First-principles data

ZnSiN2 (space group P3m1); PET-OMat-S (machine-learned potential); ΔEf -0.5 eV per atom
TaNbP2 (space group Imm2); PBE; unit cell dimension a 3.331 Å; b lattice parameter 3.346 Å; c-axis lattice parameter 11.43 Å; density ρ 8.752 g/cm^3; average nearest-neighbour interatomic distance 2.537 Å
K2ClBr (space group R-3m); PBE (remark: without LO-TO splitting); highest optical phonon frequency at Γ 144 cm-1
TlGa3AlP5 (space group R3m); PBEsol; ΔEf -0.3 eV per atom
AlHO2, sheet; PBE (remark: doubtful; without LO-TO splitting); highest optical phonon frequency at Γ 1557 cm-1
HfSiO4 (space group P2); PBE; computed band gap 4.8 eV; vs expt.: HfSiO4 (amorphous): band gap = 6.0 eV
NaCl-type cerium monosulfide; TPSS (remark: without LO-TO splitting); highest optical phonon frequency at Γ 288 cm-1
ordered Sn0.25Ge0.375Si0.375 (space group Pm), (001)-plane biaxial strain: +1.2%; PET-OMAD-S (machine-learned potential); atomic volume 25 Å³ per atom
SnO (tin(II) oxide), 2D sheet; PBE; valence band maximum below the vacuum level 5.4 eV
WPt (space group P4/mmm); PBE; density of states N(E) averaged over approximately EF ± 0.2 eV 0.794 states/eV per atom; Fermi-surface average of vF 4.406 10⁵ m/s
TiCo2 (space group P63/mmc); WC; magnetic moment 0.2 μB per atom
dhcp aluminium; PBEsol (remark: without LO-TO splitting); highest optical phonon frequency at Γ 317 cm-1
D022 MoAl3; PBE; atomic volume 15 Å³ per atom; vs expt.: MoAl3 (Cm): volume = 15.11 Å³/atom (diffraction)
CSi11 (space group R3); PET-OMat-S (machine-learned potential); K0 94 GPa
AgIn (space group P4/mmm), (100)-plane biaxial strain: -0.5%; PBEsol; density of states N(E) averaged over approximately EF ± 0.2 eV 0.332 states/eV per atom; Fermi-surface average of vF 11.93 10⁵ m/s; elastic strain energy 0.198 meV per atom; average in-plane normal stress (+ tensile, − compressive) -0.071 GPa
MgPbSSe (space group R3m); LDA; atomic volume 23 Å³ per atom
Cd2Mg6S5Se3 (space group P3m1), +3% biaxial strain in the (0001) plane, other dimensions held; mBJ; average electron effective mass 0.37 m₀
Fe7Co5Ni2 (space group Cmmm); PET-OMat-S (machine-learned potential); ΔEf 0.0 eV per atom
Ba2LaTaO6 (space group R-3), -1% biaxial strain in the (0001) plane; PET-OMat-S (machine-learned potential); elastic strain energy 2.055 meV per atom; average in-plane normal stress (+ tensile, − compressive) -1.980 GPa
Ge3N4 (trigermanium tetranitride) (space group I-43d); PBE (remark: doubtful: it includes the strain energy of another functional's geometry); ΔEf 0.0 eV per atom; vs expt.: Ge3N4 (phase not stated): formation enthalpy = -15.1 kcal/mol (298 K)
ordered Sc0.75In0.25N (space group Pm-3m), (001)-plane biaxial strain: -2.4%; PBE+D2; average electron effective mass 0.31 m₀
Mn3AgN (space group P-4m2); r²SCAN; computed band gap 0.0 eV
TbNiB4 (space group I4/mmm); PBE; ΔEf -0.6 eV per atom
chalcopyrite copper aluminium disulphide, ε_[100] = +3%, uniaxial; MACE-MPA-0 (machine-learned potential); elastic strain energy 2.762 meV per atom; uniaxial stress (+ tensile, − compressive) 1.602 GPa
hcp yttrium (space group P63/mmc), ε_[11-20] = -0.75%, uniaxial; PET-OMat-S (machine-learned potential); wavenumber of the lowest-lying optical phonon at the Brillouin zone centre (negative if imaginary) 76.01 cm-1
Mn3TeO6 (trimanganese tellurate) (space group R-3); PBEsol; unit cell dimension a 8.824 Å; c-axis lattice parameter 10.69 Å; density ρ 5.366 g/cm^3; average nearest-neighbour interatomic distance 1.994 Å; d_min(O–first shell) 1.958 Å; longest O bond length in the first coordination shell 2.384 Å; vs expt.: a = 8.867, c = 10.673 Å (rhombohedral, ceramic, hexagonal setting, diffraction), density = 5.19 g/cm³ (Mg3TeO6 type, pycnometry)
Er4NiGa12 (space group Im-3m); PBE; unit cell dimension a 8.551 Å
EuCoAl (space group Pnma); PBE+U; atomic volume 20 Å³ per atom
Pt2Al3 (space group P-3m1); TPSS; atomic volume 16 Å³ per atom
VNbN2 (space group P3m1), pressure: 10 GPa; PBEsol; density of states N(E) averaged over approximately EF ± 0.4 eV 0.535 states/eV per atom
AlInAs2 (space group P-3m1), at 1 GPa; GFN1-xTB (tight binding); atomic volume 21 Å³ per atom
ScGa5N6 (space group Cm); PET-OMAD-S (machine-learned potential); ΔEf -0.8 eV per atom